trigonal CaHg2ZnS4 in No. 156
functional: r²SCAN
crystal density: 5.165 g/cc
average nearest-neighbor distance: 2.497 Å
lattice parameter along the a axis: 4.145 Å
unit cell dimension c: 13.72 Å
avg. NN distance at the Ca site (4 neighbors): 2.659 Å

delta-tungsten carbide, +6.75% shear strain between [0001] and [11-20]
functional: vdW-DF3-opt2
electronic density of states near the Fermi level (within about 0.2 eV): 0.162 states/eV per atom
average electron speed at the Fermi level: 5.218 10⁵ m/s
strain energy: 45.60 meV atom⁻¹
τ_shear: 20.44 GPa

monoclinic H4SnP2F2 in No. 12, -1% biaxial strain in the (001) plane
functional: PET-OMAD-S+D3(BJ) (machine-learned potential)
cell volume per atom: 13 Å^3/atom

Cu3Si in P4/mmm
functional: GGA-PBEsol
cell volume per atom: 12 Å^3/atom

orthorhombic LaPdCo4 in No. 65
functional: MACE-MPA-0 (machine-learned potential)
G_Hill: 46.93 GPa
Hill-averaged Young's modulus: 124.0 GPa
Hill-averaged Poisson ratio: 0.321
aggregate compressional wave velocity V_P: 4.571 km s⁻¹
isotropic aggregate V_S: 2.346 km s⁻¹
Debye temperature (elastic): 313.0 K

orthorhombic AgCu2PS4 in No. 31, -1.6% biaxial strain in the (001) plane
functional: GGA-PBEsol
cell volume per atom: 18 Å^3/atom

trigonal CsLiPtF6 in No. 149, on the lattice of RbLiPtF6
functional: GGA-PBEsol
remark: without LO-TO splitting
highest-frequency Γ mode without LO–TO splitting: 594 cm^-1

rhombohedral SrIrZn2 in No. 160
functional: SevenNet-l3i5 (machine-learned potential)
bulk modulus: 64 GPa

SrPd2Au4 in I4/mmm
functional: GGA-PBEsol
electronic density of states near the Fermi level (within about 0.2 eV): 0.370 states/eV per atom
G_Hill: 39.60 GPa
Hill-averaged Young's modulus: 107.7 GPa
elastic stiffness coefficient c11: 172.0 GPa
elastic stiffness coefficient c12: 127.2 GPa
elastic stiffness coefficient c13: 84.88 GPa

Mo3Ir in Pm-3n, +2% uniaxial strain along [111]
functional: r²SCAN
calculated band gap E_g: 0.0 eV
measured: unstrained Mo3Ir (Pm-3n): band gap 0 eV (a metal, no gap)

orthorhombic CdZn2S2Se in No. 44
functional: r2SCAN+D4
formation energy: -0.9 eV atom⁻¹

trigonal K2AgIrCl6 in No. 164, +1% uniaxial strain along [1-100], other dimensions held
functional: Hartree-Fock
strain energy: 0.148 meV atom⁻¹
stress along the uniaxial loading direction (positive for tension): 0.151 GPa

tetragonal Ta8Au in No. 139
functional: HSE
calculated band gap E_g: 0.0 eV

hexagonal boron nitride, +3.6% uniaxial strain along [1-100]
functional: GFN1-xTB (tight binding)
cell volume per atom: 10 Å^3/atom
measured: unstrained BN (P63/mmc): volume 9.04 Å³/atom (diffraction)

trigonal Hf2N (dihafnium nitride) in No. 164
functional: GGA-PBEsol
electronic density of states near the Fermi level (within about 0.2 eV): 0.811 states/eV per atom
average electron speed at the Fermi level: 3.067 10⁵ m/s

MgAgInGa in Cm
functional: MACE-MPA-0 (machine-learned potential)
remark: without LO-TO splitting
highest-frequency Γ mode without LO–TO splitting: 188 cm^-1